compound & space group & case & method & remark & result & measured \\
\hline
InGaAlP3 & P3m1 & - & HSEsol & - & computed widest DOS gap near the Fermi level EF 1.793 eV; computed energy of the lowest unoccupied state relative to the highest occupied state 1.793 eV & - \\
MgZnCl4 & P2/m & sheet, 2 layers & RPBE+D3 & - & IP 7.83 eV & - \\
Te5Se & P2 & (100) surface, 5.8 Å film & HSE06@PBE & - & CBM depth below vacuum 4.64 eV & - \\
NaLi6Sc & R-3m & (10-10)-oriented surface, 7.2 Å thick film & GGA-PBEsol & - & average DOS within approximately ±0.2 eV of the Fermi level 0.867 states/eV per atom & - \\
YSc2InN4 & P2/m & - & GGA-PBEsol & - & Voigt–Reuss–Hill shear modulus 125.2 GPa; isotropic Young's modulus in the Voigt–Reuss–Hill (VRH) scheme 308.1 GPa; Poisson's ratio νH in the Hill approximation 0.230 & - \\
Ti2AlN MAX phase & - & neutral C at an interstitial site, 32-atom supercell & optB88-vdW & - & average DOS within approximately ±0.4 eV of the Fermi level 0.489 states/eV per atom & - \\
Hf2P2S & P-3m1 & (10-11)-oriented surface, 12.4 Å thick film & GGA-PBE & - & electron work function 4.84 eV & - \\
bcc Sr & - & - & PET-OMAD-S (machine-learned potential) & - & V/N 51.1 Å3/atom & Sr (Fm-3m): volume = 56.32 Å³/atom (diffraction) \\
La3In8Pb & Pmmm & - & PBE+D3 & doubtful & average DOS within approximately ±0.4 eV of the Fermi level 0.397 states/eV per atom & - \\
PtCuAl4 & I422 & (100)-oriented surface, 9.2 Å thick film & MS2 & - & average DOS within approximately ±0.2 eV of the Fermi level 0.354 states/eV per atom & - \\
ZrGeO4 & C2/m & (100) surface, 5.6 Å film & HSE06@PBE & - & computed E_gap 5.32 eV & - \\
4H-SnS2 & P63mc & sheet, 5 layers & rSCAN & - & computed direct band gap 1.799 eV & bulk SnS2 (CdI2 type, P-3m1): smallest direct gap = 2.88 eV (single crystal, forbidden direct transitions, optical absorption) \\